Simulation summary

## bcc Nb
PBE results
volume: 18.1 Å³ per atom
experiment: volume = 18.07 Å³/atom (diffraction)

## delafossite CuLaO₂ in R-3m, rhombohedral
PET-OMAD-S (machine-learned potential) results
volume: 18.0 Å³ per atom
experiment: volume = 18.10 Å³/atom (diffraction)

## SbCuS₂ in P3m1, trigonal
PBEsol results
volume: 20.0 Å³ per atom
experiment: SbCuS2 (Pnma): volume = 20.70 Å³/atom (diffraction)

## chalcopyrite CuAlS₂
PET-OMAD-S (machine-learned potential) results
volume: 18.0 Å³ per atom
experiment: volume = 18.57 Å³/atom (diffraction)